Within PBE+D3, AlGa3O6 (R3) (-2% biaxial strain in the (0001) plane) is found to have a calculated minimum direct energy gap of 3.432 eV. As measured, Al0.5Ga1.5O3 (alloy, monoclinic beta, C2/m) has a band gap of 5.15 eV (film, XPS energy loss onset).